Simulation summary

crystal & symmetry & method & remark & formation energy per atom [eV atom⁻¹] & experiment \\
\hline
PbGeSi$_6$ & Cm & MACE-MPA-0 (machine-learned potential) & - & 0.16 & - \\
YBr$_3$ & R$\bar{3}$ & r2SCAN & doubtful: it includes the strain energy of another functional's geometry & -2.30 & formation enthalpy -845.6 kJ/mol (298 K, solution calorimetry in 4 N HX) \\
Mg$_2$NF & R$\bar{3}$m & PET-MAD-S 1.6 (machine-learned potential) & - & -1.96 & - \\
TiMo$_2$SiC$_4$ & P3m1 & BLYP & doubtful: it includes the strain energy of another functional's geometry & -0.03 & - \\
ZnCdAl2Cl8 & P1 & SevenNet-l3i5+D3(BJ) (machine-learned potential) & - & -1.38 & - \\
MgSc$_4$Zr & P4/mmm & HSE06 & doubtful: it includes the strain energy of another functional's geometry & 0.02 & - \\
Pb$_2$MgSn$_2$S$_5$ & R$\bar{3}$m & PET-OMat-S (machine-learned potential) & - & -0.64 & - \\
Mg$_2$Y & I4/mmm & OFR2 & - & -0.07 & Mg2Y (P63/mmc): formation enthalpy -42.61 kJ/mol (calorimetry) \\
SrLaAg$_2$As$_2$ & P$\bar{3}$m1 & PBEsol & - & -0.81 & - \\
ZrSn$_3$S$_4$Se$_4$ & P3m1 & r2SCAN & doubtful: it includes the strain energy of another functional's geometry & -0.72 & - \\
Ba5Se4Te & I4/m & r2SCAN & - & -2.32 & - \\
W2S3O3 & C2/m & HSE06 & doubtful: it relaxed to a cell whose proportions differ from the given one's by over 8% & -1.04 & - \\
Mg$_2$Nb$_2$O$_7$ & C2/m & SevenNet-0 (machine-learned potential) & - & -2.67 & - \\
Ba$_2$SrAs$_2$ & P$\bar{3}$m1 & vdW-DF2 & - & -1.14 & - \\
Ca$_2$PdO$_4$ & Cmmm & LDA & - & -2.28 & - \\
Ba$_4$N$_2$HBr & R$\bar{3}$m & vdW-DF3-opt2 & doubtful: it includes the strain energy of another functional's geometry & -1.08 & - \\
FeZn & Pm$\bar{3}$m & LDA & - & 0.07 & - \\
LaYIn$_2$Sc$_4$Te$_4$ & I4mm & PET-OMAD-S (machine-learned potential) & - & -0.72 & - \\
HfAuSn & F$\bar{4}$3m & HSE06 & - & -0.27 & - \\
Mn$_3$Ga & Fm$\bar{3}$m & PBEsol & - & -0.07 & - \\
B$_2$Al$_4$N$_5$As & P3m1 & PBEsol & - & -0.81 & - \\
ZnIn2SSe3 & P1 & PBEsol & - & -0.58 & - \\
HfZr$_2$ & P$\bar{6}$2m & LDA & doubtful: it includes the strain energy of another functional's geometry & 0.05 & - \\
Ti$_3$TaO & Pm$\bar{3}$m & PBEsol & - & -1.13 & - \\